## cubic CsO4Cl (F-43m), -1% uniaxial strain along [110]
GGA-PBE results
remark: doubtful
m<sub>h</sub>* (harmonic average over directions): 4.216 mₑ

## GeBi<sub>2</sub>In<sub>2</sub>S<sub>7</sub> (No. 164)
rev-vdW-DF2 results
cell volume per atom: 24 Å³/atom

## Li<sub>2</sub>Ag<sub>3</sub>In<sub>3</sub> (No. 8), -1.5% (001) biaxial strain
GGA-PBE results
energy difference ΔE with respect to the unstrained lattice: 2.935 meV atom⁻¹
mean in-plane stress (negative in compression): -1.658 GPa

## HfWTi2O8 (Pmmm), +2.4% biaxial strain in the (001) plane
PET-OMat-S (machine-learned potential) results
energy difference ΔE with respect to the unstrained lattice: 21.07 meV atom⁻¹
mean in-plane stress (negative in compression): 11.51 GPa

## TaMoSSe<sub>3</sub> (No. 156)
r2SCAN+rVV10 results
calculated E<sub>gap</sub>: 0.0 eV

## Zr<sub>2</sub>HF (No. 115), pressure: 6 GPa
DFT-LDA results
cell volume per atom: 13 Å³/atom

## CsAg<sub>2</sub>I<sub>3</sub> (No. 63)
SevenNet-0 (machine-learned potential) results
minimum optical phonon frequency ω<sub>min</sub> at the Γ point (imaginary modes negative): 17.51 cm^-1

## HfTi<sub>2</sub>N<sub>3</sub> (No. 139)
WC results
mean density of states in a window of roughly ±0.2 eV centred on E<sub>F</sub>: 0.364 states/eV per atom

## WMoN<sub>2</sub> (No. 156), -2% (0001) biaxial strain
GGA-PBE results
cell volume per atom: 10 Å³/atom

## zinc-blende ZnS, +0.5% (001) biaxial strain
GGA-PBE results
remark: without LO-TO splitting
highest optical phonon frequency at Γ: 275 cm^-1
expt.: unstrained ZnS (F-43m): highest zone-centre phonon 278 cm⁻¹ (at 16 K, by Raman scattering)

## Sr<sub>2</sub>PbHf<sub>3</sub>O<sub>9</sub> (No. 123)
GGA-PBE results
remark: without LO-TO splitting
highest optical phonon frequency at Γ: 767 cm^-1

## ideal beta-cristobalite GeO<sub>2</sub> (No. 227)
HSE06@PBE results
calculated E<sub>gap</sub>: 4.9 eV
expt.: GeO2 (amorphous): optical gap 5.63 eV

## CaF2-type PtAl<sub>2</sub>
SCAN results
mean density of states in a window of roughly ±0.2 eV centred on E<sub>F</sub>: 0.372 states/eV per atom
mean magnitude of the group velocity on the Fermi surface: 10.36 10⁵ m/s

## SiGeP<sub>2</sub>O (No. 4)
GGA-PBEsol results
formation energy per atom: -0.6 eV/atom

## Hf<sub>2</sub>Zr<sub>3</sub>Ti<sub>3</sub>N<sub>8</sub> (No. 10), -3% (001) biaxial strain
GGA-PBEsol results
d<sub>max</sub> from N to its first coordination shell: 2.326 Å
lattice strain perpendicular to the (001) planes: 1.237 %

## Pb2LaNbO6 (Fm-3m)
SCAN results
average electron effective mass: 0.30 mₑ

## Ta<sub>2</sub>Nb<sub>3</sub>N<sub>5</sub> (No. 8), (001) biaxial strain, ε<sub>∥</sub> = +2%, ε<sub>⊥</sub> = 0
PET-MAD-S 1.6 (machine-learned potential) results
energy difference ΔE with respect to the unstrained lattice: 18.09 meV atom⁻¹
mean in-plane stress (negative in compression): 12.97 GPa

## ZnAl<sub>2</sub>SnO<sub>6</sub> (No. 164)
PBE+D3(BJ) results
lattice constant a: 3.113 Å
c lattice constant: 13.50 Å
ρ: 4.895 g/cm³
average nearest-neighbor distance ⟨d<sub>NN</sub>⟩: 1.898 Å
minimum first-shell distance around Zn: 2.120 Å
d<sub>max</sub> from Zn to its first coordination shell: 2.120 Å

## GeSb<sub>2</sub>Se<sub>4</sub>, 2D form, ε<sub>biax</sub> = +2.4% in plane
DFT-LDA results
remark: doubtful
work function φ: 5.3 eV

## Al<sub>4</sub>Sb<sub>3</sub>P (No. 38), atomic ordering with Ima2 symmetry
GGA-PBEsol results
formation energy per atom: -0.2 eV/atom

## Cu<sub>2</sub>InAlO<sub>4</sub> (No. 12)
SevenNet-0+D3(BJ) (machine-learned potential) results
K<sub>0</sub>: 146 GPa

## Ge<sub>2</sub>ZrSnO<sub>6</sub> (No. 160), +1% (10-10) biaxial strain
B3LYP results
calculated direct band gap: 4.428 eV

## Fe<sub>3</sub>CoNi<sub>8</sub> (No. 10), under uniaxial strain of +0.75% in the [001] direction
EAM (force field) results
cell volume per atom: 11 Å³/atom

## willemite-II Si<sub>3</sub>N<sub>4</sub>
GGA-PBEsol results
remark: without LO-TO splitting
highest optical phonon frequency at Γ: 920 cm^-1
expt.: Si3N4 (P63/m): highest zone-centre phonon 1047 cm⁻¹ (Raman)

## NbV<sub>3</sub>O<sub>8</sub> (No. 21)
GGA-PBE results
total magnetic moment per atom: 0.3 μ_B/atom

## Hg<sub>2</sub>Mn<sub>4</sub>Se<sub>5</sub>Te (No. 156)
GGA-PBEsol results
cell volume per atom: 27 Å³/atom

## Ga<sub>2</sub>Al<sub>2</sub>Sb<sub>3</sub>As (No. 42)
PBE+D3(BJ) results
cell volume per atom: 28 Å³/atom

## TaCu (R-3m), +2.25% biaxial strain in the (0001) plane
ADP (force field) results
remark: doubtful: it relaxed to a cell whose proportions differ from the given one's by over 8%
energy difference ΔE with respect to the unstrained lattice: 9.833 meV atom⁻¹
mean in-plane stress (negative in compression): 4.284 GPa

## Ti4CN3 (R-3m), -4.5% biaxial strain in the (0001) plane
PET-OMAD-S (machine-learned potential) results
cell volume per atom: 9 Å³/atom

## Li<sub>4</sub>MgZnSiGeO<sub>8</sub> (No. 6), pressure: 1.5 GPa
GGA-PBEsol results
lattice constant a: 4.937 Å
unit cell dimension b: 6.163 Å
c lattice constant: 5.404 Å
ρ: 3.495 g/cm³
average nearest-neighbor distance ⟨d<sub>NN</sub>⟩: 1.790 Å
minimum first-shell distance around Ge: 1.758 Å

## PbSrZr<sub>2</sub>O<sub>6</sub> (No. 38)
WC results
calculated direct band gap: 3.646 eV

## FeAg (No. 166), +0.8% (10-10) biaxial strain
MACE-MPA-0 (machine-learned potential) results
energy difference ΔE with respect to the unstrained lattice: 0.978 meV atom⁻¹
mean in-plane stress (negative in compression): 1.271 GPa